Calculated properties

r2SCAN+rVV10 run on Pt₂TeSe₄ (#11) finished: volume = 21.9 Å³ per atom
r2SCAN run on tin hypothiodiphosphate (#7) finished: volume = 24.7 Å³ per atom [experimental value: volume 22.86 Å³/atom (diffraction)]
r2SCAN run on MgPd₂ (#62) finished: volume = 15.3 Å³ per atom
r2SCAN run on Co₂Ni₄B (#12) finished: volume = 9.8 Å³ per atom
r2SCAN+U+rVV10 run on MnCrF₇ (#66) finished: volume = 14.8 Å³ per atom
r2SCAN run on FeCoGe₂ (#166) finished: volume = 15.3 Å³ per atom
r2SCAN+U run on Cu₂Au₂TiO₄ (#10) finished: volume = 12.5 Å³ per atom
r2SCAN+rVV10 run on Li₃MgBiTe (#160) finished: volume = 24.4 Å³ per atom
r2SCAN+U+rVV10 run on CoSnO₄ (#13) finished: volume = 10.1 Å³ per atom
r2SCAN+U run on Cu₂ThO₄ (#134) finished: volume = 12.4 Å³ per atom
r2SCAN+U run on MgMo₂O₄ (#10) finished: volume = 11.7 Å³ per atom
r2SCAN run on K₂NaScO₃ (#67) finished: volume = 17.8 Å³ per atom
r2SCAN run on Mg2O (R-3m) finished: volume = 13.3 Å³ per atom
r2SCAN+rVV10 run on LiTi₂Te₄ (#166) finished: volume = 27.2 Å³ per atom
r2SCAN+rVV10 run on KAg₃Te₂ (#12) finished: volume = 27.1 Å³ per atom [experimental value: volume 27.66 Å³/atom (diffraction)]
r2SCAN run on Ba₂Ru₂ZnSb₄ (#99) finished: volume = 27.2 Å³ per atom